{"formula": "Kr", "sg": "P6₃/mmc", "case": "-1% strain applied along the [1-100] axis", "xc": "r2SCAN+D3(BJ)", "E_strain [meV atom⁻¹]": 0.071, "applied uniaxial stress (σ > 0 for tension) [GPa]": -0.048}
{"formula": "Y₂PdAu₃Ga₄", "sg": "P-4m2", "case": "at the lattice parameters of Y₂PdCu₃Ga₄", "xc": "DFT-r2SCAN", "average distance from each atom to its closest neighbor [angstrom]": 2.555, "average distance from the Au site to its first coordination shell [angstrom]": 2.463}
{"formula": "Li₂SrCrO₄", "sg": "I-42m", "xc": "LC-ωPBE", "Hill-averaged shear modulus G_H [GPa]": 44.66, "Hill Young's modulus E_H [GPa]": 115.1, "second-order elastic constant C11 [GPa]": 186.7, "second-order elastic constant C12 [GPa]": 60.22, "second-order elastic constant C13 [GPa]": 56.30, "second-order elastic constant C33 [GPa]": 119.2}
{"formula": "alpha-O", "case": "-1% strain applied along the [010] axis", "xc": "BEEF-vdW", "remark": "doubtful: a reported test of magnetic order or of stability may not show what is said of it", "magnetization M [Bohr magnetons per atom]": 1.00}
{"formula": "RuRh4Ni5", "sg": "P3m1", "case": "+2.25% biaxial strain in the (0001) plane, other dimensions held", "xc": "DFT-r2SCAN", "remark": "doubtful", "E_strain [meV atom⁻¹]": 20.36}
{"formula": "IrPt2Cu3", "sg": "Pmmm", "xc": "DFT-PBEsol", "electronic DOS in a window of about ±0.2 eV centered on the Fermi energy [states/eV per atom]": 0.748, "Hill-averaged shear modulus G_H [GPa]": 73.92, "Hill Young's modulus E_H [GPa]": 200.9, "Poisson's ratio (Voigt–Reuss–Hill average)": 0.359, "polycrystalline longitudinal sound velocity [km s⁻¹]": 4.551, "transverse wave speed c_T in a polycrystalline solid [km s⁻¹]": 2.136}
{"formula": "K₂BaSiSe₄", "sg": "I-42m", "xc": "rSCAN", "orientationally averaged effective hole mass (harmonic average) [m0]": 1.069}
{"formula": "FeCo2Ni2", "sg": "R3m", "case": "-1.5% biaxial strain in the (0001) plane", "xc": "MACE-MPA-0 (machine-learned potential)", "E_strain [meV atom⁻¹]": 6.603, "direction-averaged in-plane stress σ_ip (positive for tension) [GPa]": -6.590}
{"formula": "SrNbNO₂", "sg": "P4/mmm", "xc": "vdW-DF3-opt2", "theoretical E_gap [eV]": 0.00, "observed": "SrNbNO2 (perovskite, I4/mcm): band gap = 1.8 eV (powder, UV-vis diffuse reflectance spectroscopy)"}
{"formula": "Cu₂ZnGeSTe₃", "sg": "Cm", "case": "(001)-plane biaxial strain: -1.2%", "xc": "DFT-PBEsol", "electronic DOS in a window of about ±0.2 eV centered on the Fermi energy [states/eV per atom]": 0.081, "E_strain [meV atom⁻¹]": 1.657, "direction-averaged in-plane stress σ_ip (positive for tension) [GPa]": -0.879}
{"formula": "anti-ThCr2Si2-type Gd₂BiO₂", "case": "+1.5% shear, axes [001] and [100]", "xc": "DFT-PBEsol", "electronic DOS in a window of about ±0.2 eV centered on the Fermi energy [states/eV per atom]": 0.140, "spin polarization P close to the Fermi level [%]": -10.68, "largest local spin magnetic moment μ_spin [μB]": 6.830, "E_strain [meV atom⁻¹]": 0.367, "shearing stress [GPa]": 0.388}
{"formula": "AgYPo₂", "sg": "R-3m", "xc": "DFT-PBEsol", "E_f [eV/atom]": -0.58}
{"formula": "Cs2ZnSi", "sg": "Cmcm", "xc": "PBEsol+D3(BJ)", "remark": "doubtful: it includes the strain energy of another functional's geometry", "E_f [eV/atom]": -0.01}
{"formula": "CrPt", "sg": "P4/mmm", "case": "-3% uniaxial strain along [001], other dimensions held", "xc": "DFT (LDA)", "magnetization M [Bohr magnetons per atom]": 0.00}
{"formula": "Rb₂UF₆", "sg": "P-62m", "xc": "SevenNet-0 (machine-learned potential)", "Hill-averaged shear modulus G_H [GPa]": 17.15, "Hill Young's modulus E_H [GPa]": 45.38, "second-order elastic constant C11 [GPa]": 70.35, "second-order elastic constant C12 [GPa]": 36.91, "second-order elastic constant C13 [GPa]": 20.57, "second-order elastic constant C33 [GPa]": 88.43}
{"formula": "ordered Sn₀.₅Ge₀.₅Te", "sg": "P4/mmm", "xc": "DFT (LDA)", "E_f [eV/atom]": -0.12}
{"formula": "SrMn3O4", "sg": "P4/mmm", "case": "on the lattice of SrCu3O4", "xc": "PBEsol+DMFT", "highest long-lived on-site d-electron moment in the paramagnetic (PM) phase [μB]": 4.717, "instantaneous d-shell moment (maximum over sites) [μB]": 4.745}
{"formula": "TaPt3", "sg": "Fm-3m", "xc": "DFT-r2SCAN", "E_f [eV/atom]": -0.47}
{"formula": "Pb₅Ge₃O₈", "sg": "I4mm", "xc": "SevenNet-l3i5 (machine-learned potential)", "E_f [eV/atom]": -1.11}
{"formula": "LaYBi₂", "sg": "P4/mmm", "xc": "DFT-HSE06", "remark": "without LO-TO splitting", "maximum zone-center phonon frequency (no LO-TO splitting) [cm^-1]": 134}
{"formula": "C₁₈H₈N₄Te₂", "sg": "C2/m", "case": "(001)-plane biaxial strain: +1%", "xc": "r2SCAN+D3(BJ)", "maximum distance from N to its first-shell neighbors [angstrom]": 1.364, "out-of-plane strain ε_⊥ for the (001) orientation [%]": -0.339}
{"formula": "Zn₄Be₃Se₃Te₄", "sg": "R3m", "xc": "DFT-HSE06", "theoretical lowest direct band-gap energy E_dir [eV]": 1.874}
{"formula": "Co6Ag", "sg": "C2/m", "case": "on the lattice of Co6Cu", "xc": "DFT-r2SCAN", "magnetization M [Bohr magnetons per atom]": 1.54}
{"formula": "Cs₃SO₄H", "sg": "P-43m", "xc": "TASK", "orientationally averaged effective hole mass (harmonic average) [m0]": 0.707}